DFT results

* SnSe in P213: r2SCAN average electron effective mass 0.33 m_e
* tetragonal LiCaOsH6 (lithium calcium osmium hydride) in I-4m2: r2SCAN highest Γ-point phonon frequency without LO–TO splitting 2026 cm-1, lowest optical phonon frequency -953 cm-1
* orthorhombic TiCuP (titanium copper phosphide) in Pnma: linear response in r2SCAN electron-phonon coupling constant λ 0.14
* orthorhombic MnAlSi (manganese aluminum silicide) in Fdd2: r2SCAN+rVV10 hole effective mass in the heaviest direction 2.09 m_e, vertical energy spacing from the valence band edge to the next band below 0.47 eV, closest approach in energy of the next band to the lowest conduction band in the vicinity of the CBM 0.68 eV, smallest energy separation to the next band among states near the valence band maximum 0.05 eV, heavier-carrier mean m* 1.39 m_e, contrast between electron and hole directions 4.6
* rhombohedral AgAlS2 (silver aluminum sulfide) in R3m: r2SCAN+rVV10 V/N 18.2 A^3/atom [experiment: AgAlS2 (P3m1): volume 18.14 Å³/atom (diffraction)]
* rhombohedral Li4Ni3FeO8 (lithium nickel iron oxide) in R-3m: r2SCAN+U, harmonic r2SCAN+U frequency of the lowest zone-center optical mode (imaginary reported as negative) -156 cm-1, highest Γ-point phonon frequency without LO-TO splitting (r2SCAN+U) 603 cm-1, wavenumber of the softest cell-doubling mode from r²SCAN+U (negative when imaginary) -198 cm-1, imaginary soft-mode frequency from r2SCAN with a Hubbard U correction (most negative value, 0 if none) -198 cm-1, upper limit of the r²SCAN+U phonon spectrum 608 cm-1
* monoclinic KPdTlP2 (potassium palladium thallium phosphide) in P2_1/m: r2SCAN+rVV10 net spin moment 0.00 μ_B/atom
* CsMoAsO6 in P43: r2SCAN with independent particles and HSE06's gap, at long wavelengths static birefringence Δn (IPA) 0.027, index of refraction n(λ → ∞) at the independent-particle level 2.23